tetrataenite (NiFe), (110) surface, 8.9 Å thick layer | DFT (PBE) | magnetization M: 1.7 μB per atom
B-tantala (001) surface, 13.4 Å thick layer | r2SCAN meta-GGA | calculated smallest valence-to-conduction band gap at the same k-point: 3.319 eV [measured: bulk Ta2O5 (Amm2): band gap = 4.0 eV (powder, diffuse reflectance)]
SiO2, (110) film, about 12 Å thick | DFT (PBE) | lattice constant a: 2.693 angstrom | b lattice parameter: 5.987 angstrom | avg. NN distance r<sub>NN</sub>: 1.740 angstrom | thickness excluding van der Waals radii: 11.44 angstrom
HfTi3C2N2 (space group Pm) | DFT (PBE) | N(E) within ~0.4 eV of E<sub>F</sub>: 0.311 states/eV per atom